Simulation summary

r2SCAN meta-GGA gives Sc2Fe5SnB2 [No. 127] a volume of 13 Å³/atom.
r2SCAN meta-GGA gives SrAg4Sb2 [No. 166] a volume of 24 Å³/atom. As measured, it has a volume of 23.19 Å³/atom (295 K, diffraction).
r2SCAN meta-GGA predicts that MnNiZn2 [No. 225] has a volume of 13 Å³/atom.
r2SCAN meta-GGA predicts that MgIrAl [No. 189] has a volume of 16 Å³/atom.
r2SCAN meta-GGA predicts that PdPtCu [No. 107] has a volume of 14 Å³/atom.
r2SCAN meta-GGA predicts that Ra2SrTeO6 [No. 225] has a volume of 16 Å³/atom.
r2SCAN meta-GGA predicts that KCu2Sc3Se6 [C2/m] has a volume of 24 Å³/atom.
r2SCAN+U predicts that Pb3Cu3(PO4)4 [C2/c] has a volume of 14 Å³/atom.
r2SCAN+rVV10 predicts that BaCaPI [R3m] has a volume of 34 Å³/atom.
r2SCAN+rVV10 predicts that K2BeCl4 [No. 11] has a volume of 25 Å³/atom.
r2SCAN meta-GGA gives Eu2BiVO6 [No. 36] a volume of 16 Å³/atom.
r2SCAN meta-GGA gives SrZrWO6 [No. 163] a volume of 15 Å³/atom.